First-principles data

Task: estimate the DFT (PBEsol) result for RuAl2 (space group I4/mmm).
Answer: Hill shear modulus 127.1 GPa, VRH-averaged elastic modulus E 308.3 GPa, c11 306.4 GPa, c12 120.3 GPa, c13 117.9 GPa and c33 284.9 GPa

Task: estimate the EAM (force field) result for trigonal CoCuAl2 (space group P3m1, trigonal) (remark: doubtful: it relaxed to a cell whose proportions differ from the given one's by over 8%).
Answer: Hill shear modulus 33.91 GPa, VRH-averaged elastic modulus E 90.28 GPa, c11 131.2 GPa, c12 72.78 GPa, c13 58.99 GPa and c33 158.3 GPa

Task: estimate the MACE-MPA-0 (machine-learned potential) result for SnSiO4 (space group Pmma).
Answer: average volume per atom 22.7 A^3/atom

Q: What does PET-MAD-S 1.6 (machine-learned potential) give for monoclinic WTiSi4 (space group C2/m, monoclinic) (remark: without LO-TO splitting)?
A: The highest optical phonon frequency at Γ is 389 cm⁻¹.

Task: estimate the DFT (PBEsol) result for H4MnO2Br2 (space group C2/m) (remark: not the ground state; doubtful).
Answer: harmonic average of the effective mass of holes over crystal directions 1.579 m₀

Q: What does DFT (PBEsol) give for CdI2-type PdTe2?
A: The lattice parameter a is 4.039 Å, the length of lattice vector c is 5.074 Å, the mass density is 8.377 g/cm^3 and the average nearest-neighbor distance ⟨d_NN⟩ is 2.697 Å.
In experiments on it, a = 4.03, c = 5.12 Å and the density is 8.29 g/cm³ (CdI2 type, polycrystal).

Task: estimate the PET-MAD-S 1.6 (machine-learned potential) result for Mo6SnS8 Chevrel phase (-0.8% [0001] uniaxial strain).
Answer: average volume per atom 18.9 A^3/atom
When unstrained Mo6SnS8 (R-3) is measured, the volume is 18.54 Å³/atom (diffraction).

Task: estimate the SevenNet-l3i5 (machine-learned potential) result for hexagonal Y3CF5 (space group P-62m, hexagonal).
Answer: lowest optical phonon frequency at Γ (imaginary shown as negative) -57.59 cm⁻¹

Q: What does r2SCAN+D3(BJ) give for SiO2 (space group P6222) (remark: doubtful: it includes the strain energy of another functional's geometry)?
A: The enthalpy of formation is -2.93 eV per atom.
Experimentally, SiO2 (alpha, P3121) has a formation enthalpy of -910.94 kJ/mol (298 K).

Q: What does DFT (PBE) give for orthorhombic Nb3AsP2 (space group Imm2, orthorhombic) (-1% [100] uniaxial strain)?
A: The E_strained − E_unstrained is 1.210 meV atom⁻¹ and the uniaxial stress (+ tensile, − compressive) is -2.128 GPa.

Q: What does DFT (PBE) give for Mg2InN (space group Cmcm)?
A: The DOS within ~0.2 eV of E_F is 0.156 states/eV per atom.

Task: estimate the DFT-LDA result for ScPbAsBr2 (space group P-6m2).
Answer: calculated energy gap 0.77 eV

Q: What does MACE-MPA-0 (machine-learned potential) give for W2NbAl9 (space group P-1) (remark: doubtful)?
A: The bulk modulus B_0 is 159 GPa.

Q: What does PET-MAD-S 1.6 (machine-learned potential) give for rhombohedral B2Al3P4As (space group R3m, rhombohedral)?
A: The enthalpy of formation is -0.28 eV per atom.

Task: estimate the DFT (PBE) result for Li4RuCo3O8 (space group R-3m).
Answer: DOS within ~0.4 eV of E_F 0.282 states/eV per atom, spin polarization near the Fermi level -59.58 % and maximum site-projected spin moment 0.794 Bohr magnetons

Task: estimate the DFT (PBEsol) result for tetragonal NaKCoF4 (space group I4mm, tetragonal) (keeping the NaKMnF4 lattice).
Answer: average nearest-neighbor distance ⟨d_NN⟩ 2.161 Å and mean Co-site bond distance (CN = 6) 2.052 Å

Task: estimate the DFT (PBE) result for orthorhombic WTa (space group Cmmm, orthorhombic).
Answer: isotropic aggregate V_S 2.069 km/s and Debye temperature Θ_D from the average sound velocity 269.6 K

Q: What does WC give for orthorhombic Ta2SiGe (space group Pmm2, orthorhombic) (+1.5% [010] uniaxial strain)?
A: The DOS within ~0.2 eV of E_F is 0.353 states/eV per atom and the average Fermi velocity is 7.150 10⁵ m/s.

Q: What does SevenNet-0 (machine-learned potential) give for hexagonal LiBaBi (space group P-62m, hexagonal) (-1% [0001] uniaxial strain)?
A: The lowest optical phonon frequency at Γ (imaginary shown as negative) is 29.83 cm⁻¹.

Task: estimate the DFT-LDA result for cubic CaSe (space group Fm-3m, cubic) (keeping the PbSe lattice).
Answer: calculated energy gap 2.02 eV
In experiments on unstrained CaSe (Fm-3m), the band gap is 3.85 eV.

Task: estimate the PET-OMat-S (machine-learned potential) result for tetragonal Li2BaTa2O7 (space group I4/mmm, tetragonal) (-0.75% [110] uniaxial strain).
Answer: average volume per atom 12.5 A^3/atom

Q: What does DFT-LDA give for PbTiO2S (space group P4/mmm)?
A: The average volume per atom is 14.7 A^3/atom.

Q: What does GW (G₀W₀@PBE) give for tetragonal AlNbO4 (space group P-4m2, tetragonal)?
A: The calculated energy gap is 3.47 eV.

Q: What does DFT-LDA give for trigonal CdPbTe2 (space group P3m1, trigonal)?
A: The average electron effective mass is 0.29 m₀.

Task: estimate the r2SCAN meta-GGA result for hcp Ni (space group P63/mmc) (remark: doubtful).
Answer: net magnetization 0.74 Bohr magnetons per atom
In experiments on Ni (Fm-3m), the saturation moment per atom is 0.6 μB (bulk).

Q: What does DFT (PBEsol) give for trigonal InAl5N5Sb (space group P3m1, trigonal) ((0001) plane strained biaxially by -1%)?
A: The strain perpendicular to the (0001) plane is 0.993 %.

Task: estimate the DFT-LDA result for trigonal Al4Se3S (space group P3m1, trigonal).
Answer: bulk modulus B_0 32 GPa

Q: What does AM05 give for FeTaO2Se2 (space group P2/m) (+1.5% uniaxial strain along [001], other dimensions held)?
A: The net magnetization is 0.00 Bohr magnetons per atom.

Q: What does rev-vdW-DF2 give for monoclinic Pb4S2SeTe (space group Pm, monoclinic)?
A: The enthalpy of formation is -0.53 eV per atom.

Task: estimate the DFT (PBE) result for MgCdTe2 (space group Cm) (remark: without LO-TO splitting).
Answer: highest optical phonon frequency at Γ 251 cm⁻¹

Q: What does r2SCAN meta-GGA give for tetragonal Fe4RhCo3 (space group P4/mmm, tetragonal) (pressure: 9 GPa)?
A: The DOS within ~0.2 eV of E_F is 0.489 states/eV per atom, the spin polarization near the Fermi level is -46.86 % and the maximum site-projected spin moment is 3.141 Bohr magnetons.

Task: estimate the DFT (PBEsol) result for orthorhombic Ge3Si7 (space group Imm2, orthorhombic) ((001) plane strained biaxially by -0.8%).
Answer: lattice parameter a 3.858 Å, lattice constant b 3.860 Å, length of lattice vector c 27.63 Å, mass density 3.346 g/cm^3, average nearest-neighbor distance ⟨d_NN⟩ 2.362 Å and shortest Si nearest-neighbour distance 2.350 Å